Calculated properties

With GFN1-xTB (tight binding), we obtain for WMo3S8 [No. 187] (-1.5% uniaxial strain parallel to [11-20]) (remark: doubtful: it relaxed to a cell whose proportions differ from the given one's by over 8%) a conduction-band effective mass of 0.96 mₑ.
With LDA, we obtain for GaAl2As3 [No. 156] (+0.8% uniaxial strain parallel to [1-100]) a conduction-band effective mass of 0.08 mₑ.
Calculations on spinel ZnIn2O4 (+1% uniaxial strain parallel to [111]) with PBE yield a conduction-band effective mass of 0.17 mₑ.
Calculations on K4P3Cl3 [No. 8] with PBE yield a conduction-band effective mass of 1.47 mₑ.
Calculations on Si8CGe7 [No. 5] (biaxially strained by +1.5% in the (001) plane) with AM05 (remark: doubtful: the gap is so narrow that the bands may be inverted) yield a conduction-band effective mass of 0.29 mₑ.
Calculations on Na2GeO3 [No. 36] (biaxially strained by +0.75% in the (001) plane) with PBEsol yield a conduction-band effective mass of 0.42 mₑ.
Calculations on CdZnGe4O10 [Amm2] (-0.8% biaxial strain in the (001) plane) with LDA yield a conduction-band effective mass of 0.22 mₑ.
With PBEsol, we obtain for ScGaAl2O6 [Cm] a conduction-band effective mass of 0.39 mₑ.
Calculations on BaSrTi2O6 [No. 123] (biaxially strained by +2.4% in the (110) plane) with PBEsol yield a conduction-band effective mass of 0.58 mₑ.
Calculations on SnGe2N4 [No. 160] with PBE yield a conduction-band effective mass of 0.15 mₑ.
With PBE, we obtain for ScCu2InO4 [No. 12] (biaxially strained by -1% in the (001) plane) a conduction-band effective mass of 0.52 mₑ.
With PBEsol, we obtain for BaFe2HfO6 [No. 146] (biaxially strained by -3.6% in the (0001) plane) (remark: doubtful) a conduction-band effective mass of 5.19 mₑ.
With PBE+D3(BJ), we obtain for B4N3As [No. 187] a conduction-band effective mass of 0.08 mₑ.
Calculations on CdHgZn2S4 [No. 156] (biaxially strained by +1% in the (0001) plane) with r2SCAN yield a conduction-band effective mass of 0.14 mₑ.
Calculations on MgMnSeTe [No. 25] with PBEsol+U (remark: not the ground state) yield a conduction-band effective mass of 0.15 mₑ.
Measurements on unstrained BaTiO3 (P4mm) find an electron mass of 6.5 m_e. With r2SCAN, we obtain for cubic BaTiO3 [Pm-3m] (+2% uniaxial strain along [111]) a conduction-band effective mass of 0.63 mₑ.
Experiment gives GaP (F-43m) an electron mass of 0.25 m_e (n-type, cyclotron mass, B along [100], pulsed-field cyclotron resonance). With PBE+D3, we obtain for zinc blende GaP (remark: doubtful) a conduction-band effective mass of 0.20 mₑ.
With PBE, we obtain for a sheet of In3GaTe4 a conduction-band effective mass of 0.16 mₑ.
Calculations on ScAlN2 [No. 166] with PBEsol yield a conduction-band effective mass of 0.35 mₑ.
With r2SCAN, we obtain for BaHfSi3O9 [No. 188] (biaxially strained by -0.8% in the (0001) plane) a conduction-band effective mass of 0.59 mₑ.
With RPBE, we obtain for BaSrHf2O6 [No. 123] (under +4.5% shear between [110] and [001]) (remark: doubtful: the result may have an error that comes from the set-up or the analysis) a conduction-band effective mass of 0.46 mₑ.
With PBE, we obtain for BiSbTe3 [No. 62] a conduction-band effective mass of 0.22 mₑ.
In experiments on unstrained GaAs (zinc blende, F-43m), the electron mass is 0.067 m_e (literature value). With LDA, we obtain for zinc-blende GaAs [F-43m] (-3% biaxial strain in the (001) plane, other dimensions held) a conduction-band effective mass of 0.05 mₑ.
With LDA, we obtain for RuFeS4 [P2/m] (remark: doubtful) a conduction-band effective mass of 1.68 mₑ.